Simulation summary

Crystal	Symmetry	Case	Functional	Remark	Result	experimental value
ilmenite (TiFeO3)	-	[1-100], [0001] shear strain component = +2.25%	PBE	-	magnetic moment 0.80 μB per atom	-
CsRbPb2Cl6	No. 123	-	PBEsol	-	volume 35.2 Å³ per atom	-
NbPtS2Se2	No. 44	-	MACE-MPA-0 (machine-learned potential)	-	formation energy -0.58 eV per atom	-
GeSi2C2	No. 160	under 3 GPa pressure	GFN1-xTB (tight binding)	-	density of states within about 0.2 eV of the Fermi level 0.240 states/eV per atom	-
In7PAs3Sb3	Imm2	-2% biaxial strain in the (001) plane	PBE	-	energy relative to the unstrained cell 5.167 meV/atom; mean in-plane stress, positive in tension -1.320 GPa	-
K2NiF4-type Sr2ZrO4	-	uniaxially strained by -0.5% along [110]	r2SCAN	-	energy relative to the unstrained cell 0.222 meV/atom; uniaxial stress, positive in tension -0.804 GPa	-
cubic aluminum antimonide	-	+3% biaxial strain in (001), no Poisson relaxation	PET-MAD-S 1.6 (machine-learned potential)	without LO-TO splitting	highest zone-center phonon 286 cm⁻¹	unstrained AlSb (F-43m): highest zone-centre phonon = 319 cm⁻¹ (infrared reststrahlen reflectivity)
GeSi3O8	No. 10	uniaxially strained by -0.8% along [100]	PBEsol	-	lattice constant a 4.213 Å; lattice constant b 2.737 Å; lattice constant c 8.549 Å; density 4.799 g/cm³; mean distance to the nearest neighbour 1.791 Å; shortest distance from Ge to its first shell of neighbours 1.843 Å	-
LaNbO4	I41/a	+2% biaxial strain in the (001) plane	PBE	doubtful	electron effective mass 3.59 electron masses	-
GaAl2PAs2	No. 8	-2.25% biaxial strain in (001), no Poisson relaxation	AM05	-	hole mass (harmonic mean over directions) 0.244 m_e	-
InAl4P5	R3m	-	PBEsol	-	volume 21.4 Å³ per atom	-
SbInP2	No. 8	-	PBE	doubtful: so small a gap may close between the k-points	theoretical band gap 0.03 eV	-
NaNbO2	No. 164	-	revPBE	doubtful: it includes the strain energy of another functional's geometry	formation energy -1.52 eV per atom	-
Zn2SnGeO6	R3	+1.6% biaxial strain in the (0001) plane	PBEsol	-	hole mass (harmonic mean over directions) 3.625 m_e; energy relative to the unstrained cell 6.166 meV/atom; mean in-plane stress, positive in tension 6.089 GPa	-
TaWRu2	Pmmm	at 5 GPa	LDA	-	density of states within about 0.2 eV of the Fermi level 0.997 states/eV per atom; mean Fermi velocity 4.496 10⁵ m/s	-
BaCaHf2O6	No. 121	-	r2SCAN	-	theoretical band gap 4.70 eV	-
Zr3VC4	No. 221	-1% equibiaxial strain in (110)	PBE	-	density of states within about 0.2 eV of the Fermi level 0.345 states/eV per atom	-
MgCdZnO3	No. 156	-	PBEsol	-	lattice constant a 3.343 Å; lattice constant c 16.34 Å; density 5.251 g/cm³; mean distance to the nearest neighbour 2.012 Å; shortest distance from Mg to its first shell of neighbours 1.963 Å; longest distance from Mg to its first shell of neighbours 2.016 Å	-
FeCo2Ni	No. 123	-	LDA	doubtful: it includes the strain energy of another functional's geometry	formation energy 0.00 eV per atom	-
H2ZrTeO6	No. 148	under 8 GPa pressure	PBE	-	volume 9.1 Å³ per atom	-
TiSi	Cmmm	-2.4% uniaxial strain along [001]	r2SCAN	-	density of states within about 0.2 eV of the Fermi level 0.556 states/eV per atom	-
Zr2TiPdSi4	Pm	+2.4% biaxial strain in the (010) plane, other dimensions held	PBEsol	-	density of states within about 0.2 eV of the Fermi level 0.616 states/eV per atom; energy relative to the unstrained cell 14.13 meV/atom; mean in-plane stress, positive in tension 5.692 GPa	-
KScZr2O6	No. 38	-	MACE-MPA-0+D3(BJ) (machine-learned potential)	without LO-TO splitting	highest zone-center phonon 789 cm⁻¹	-
BaCaAsI	No. 25	-	PBEsol	-	density 3.408 g/cm³; mean distance to the nearest neighbour 2.955 Å; lattice constant a 4.872 Å; lattice constant b 5.008 Å; lattice constant c 7.573 Å; mean distance from the As site to its 4 nearest neighbours 2.916 Å	-
SnHfO3	No. 87	-	PBEsol	-	hole mass (harmonic mean over directions) 1.054 m_e	-
In2PAs	No. 115	under 0.5 GPa pressure	PBE	-	lowest optical phonon at the zone centre (negative if imaginary) 67.80 cm⁻¹	-
LaCoAl4	No. 51	uniaxially strained by -1.6% along [001]	PBEsol	-	longest distance from Co to its first shell of neighbours 2.560 Å; mean transverse strain 0.332 %	-
GeSb2STe3	-	two-dimensional (2D) nanosheet, +0.8% uniaxial strain along the shortest lattice vector	PBEsol	-	mean distance to the nearest neighbour 2.873 Å; height between the outermost atoms 10.40 Å; shortest distance from Ge to its first shell of neighbours 2.773 Å; longest distance from Ge to its first shell of neighbours 2.782 Å; transverse strain in the plane -0.207 %	-
molybdenum trioxide	-	two-dimensional (2D) nanosheet, biaxial strain ε∥ = -1.2%	HSE06@PBE	-	theoretical band gap 3.03 eV	-
Y4Pd4SiBi	P4/m	-	PBE	-	density 7.692 g/cm³; mean distance to the nearest neighbour 2.824 Å; lattice constant a 7.519 Å; lattice constant c 3.888 Å; mean distance from the Si site to its 4 nearest neighbours 2.847 Å	-
GdNi9Zn2	No. 166	-	PBE+U	-	magnetic moment 0.34 μB per atom	-
NiCoO2	No. 166	-	PBE	-	volume 9.7 Å³ per atom	-